At the DFT-PBEsol level, V₃Zn in #123 (on the lattice of V3Al) shows a basal-plane ρλ of 7.449 10⁻¹⁶ Ω m² and a (ρλ)_c of 12.42 10⁻¹⁶ Ω m².

As measured, Cs2TiCl6 (Fm-3m) has an optical gap of 2.54 eV (film, optical absorption onset). At the DD-r2SCANH level, Cs₂TiCl₆ in #225 shows a calculated bandgap of 5.14 eV.

According to PET-OMAD-S (machine-learned potential), ordered Cd₀.₂Zn₀.₈Se₀.₈Te₀.₂ in #8 has a V/N of 24.5 Å^3/atom.

According to SevenNet-l3i5 (machine-learned potential), RuAl₅ in #140 has a V/N of 16.8 Å^3/atom.

At the DFT-PBEsol level, Al₇NAs₆ in #146 shows a K0 of 82 GPa.

At the DFT-PBEsol level, Mg4SSe3 in Pm-3m (-1.5% uniaxial strain along [001], other dimensions held) shows a softest optical mode frequency at q = 0 (negative if unstable) of 77.48 cm^-1, an average ε∞ of 6.381 and a directionally averaged long-wavelength refractive index of 2.526.

According to DFT-HSE06, HfAgNiAl in P63mc has a V/N of 16.2 Å^3/atom.

At the DFT-r2SCAN level, gamma-Y₂Si₂O₇ in #14 (remark: without LO-TO splitting) shows a highest Γ-point phonon frequency of 1126 cm^-1.

At the DFT-PBEsol level, TiCo₄Ge₃ in #139 shows a theoretical density of 8.742 g/cm3, a mean nearest-neighbour distance of 2.461 Å, an a of 4.079 Å, a unit cell dimension c of 11.45 Å and an average Ge-site bond length (8 nearest neighbors) of 2.488 Å.

At the PET-OMat-S (machine-learned potential) level, YRu₂GeSi in #107 (+3% biaxial strain in the (001) plane) shows a softest optical mode frequency at q = 0 (negative if unstable) of 112.1 cm^-1.

According to DFT-PBEsol, ordered MgS₀.₂Se₀.₂Te₀.₆ in #160 has a K0 of 41 GPa.

According to HISS, Cd4Zn3S5Te2 in R3m has a V/N of 25.1 Å^3/atom.

At the DFT-r2SCAN level, Cd₂Zn₄S₂TeSe₃ in #5 shows a ΔEf of -0.78 eV/atom.

In experiments on Au5Sn (R32) at ambient pressure, the volume is 17.88 Å³/atom (diffraction). According to DFT-PBEsol, Au₅Sn in #155 (at 10 GPa) has a V/N of 16.9 Å^3/atom.

At the DFT-PBEsol level, HfPtPdZn in I-4m2 shows a softest optical mode frequency at q = 0 (negative if unstable) of 113.2 cm^-1.

According to DFT-HSE06, NaCuS in #129 has a calculated minimum vertical band gap of 1.611 eV.

At the PET-MAD-S 1.6 (machine-learned potential) level, CsBeAs in P-6m2 shows a Debye temperature from elastic constants of 280.2 K.

At the SevenNet-0 (machine-learned potential) level, ErAlO₃ in #167 shows a V/N of 10.2 Å^3/atom.

According to DFT-PBEsol, K₃AuO₂ in #72 has a calculated bandgap of 2.09 eV.

At the rVV10 level, ScIn2SbTe6 in Pm shows a calculated bandgap of 0.55 eV.

At the rev-vdW-DF2 level, MgV2Te4 in C2/m shows a magnetization M of 0.57 μB/atom.

At the DFT-r2SCAN level, ordered Cs₁.₅Rb₀.₅Te in #115 (-1.5% biaxial strain in the (001) plane) shows a softest optical mode frequency at q = 0 (negative if unstable) of 36.69 cm^-1, an average ε∞ of 3.293, a directionally averaged long-wavelength refractive index of 1.815 and a signed birefringence (nε − nω) of 0.008.

At the HISS level, TaV3Zn2C2 in P3m1 shows a calculated bandgap of 0.00 eV.

According to DFT (LDA), KTlO in #166 has a K0 of 28 GPa.

At the DFT-PBEsol level, Rb₂BiSbO₄ in #5 (-3% uniaxial strain along [100]) shows an εs of 11.0.

At the TASK level, CuAgSi2N2O2 in Pm shows a mh* (harmonic average over directions) of 0.731 m_0.

According to DFT-PBEsol, GeTl₂Se₂O₈ in #166 has a mh* (harmonic average over directions) of 2.381 m_0, a shear modulus (VRH average) of 11.00 GPa, an E_Hill of 29.74 GPa, a C11 of 65.31 GPa and a C12 of 34.18 GPa.

At the DFT-HSE06 level, Y₂ZrO₃ in #139 (on the lattice of Y2ZrN3) shows a calculated bandgap of 0.00 eV.

According to DFT-HSE06, Mg₂Pd₃Sb in #164 (+2.4% biaxial strain in the (0001) plane, other dimensions held) has a calculated bandgap of 0.00 eV.

According to DFT (LDA), AuCa in #63 (remark: doubtful) has an average electron speed at the Fermi level of 5.166 10⁵ m/s.

According to HSEsol, Cd₄Bi₂O in #139 has a calculated bandgap of 0.00 eV.

At the DFT-r2SCAN level, CdBr₃ in #5 (remark: doubtful: it relaxed to a cell whose proportions differ from the given one's by over 8%) shows a V/N of 35.6 Å^3/atom.